Simulation summary

DFT (r2SCAN) run on IrV₁₁ (Immm) finished: atomic volume = 13.2 Å^3/atom
DFT (r2SCAN) run on Al₃Pt₄Ti (Pmma) finished: atomic volume = 14.7 Å^3/atom
r2SCAN+rVV10 run on PdCoTe₄ (C2/m) finished: atomic volume = 23.6 Å^3/atom
DFT (r2SCAN) run on Sn₂PdRuNb₂ (I4̄2d) finished: atomic volume = 19.8 Å^3/atom
DFT (r2SCAN) run on CuSeO3 (Pbca) finished: atomic volume = 12.8 Å^3/atom [lab value: CuSeO3 (P-1): volume 13.20 Å³/atom (diffraction)]
DFT (r2SCAN) run on PtPdRhSb (P4/nmm) finished: atomic volume = 15.9 Å^3/atom
DFT (r2SCAN) run on SrSeF6 (R-3m) finished: atomic volume = 13.5 Å^3/atom
DFT (r2SCAN) run on YBaKB₆O₁₂ (R3) finished: atomic volume = 12.5 Å^3/atom
DFT (r2SCAN) run on Rh₄Mg₈B (Fd3̄m) finished: atomic volume = 17.2 Å^3/atom
DFT (r2SCAN) run on Ga₂In₅Mg₂ (P1̄) finished: atomic volume = 23.8 Å^3/atom
r2SCAN+rVV10 run on Rb₄Te₂S₅ (Cm) finished: atomic volume = 33.9 Å^3/atom
r2SCAN+U run on WCoMg₂O₆ (P2₁/c) finished: atomic volume = 10.3 Å^3/atom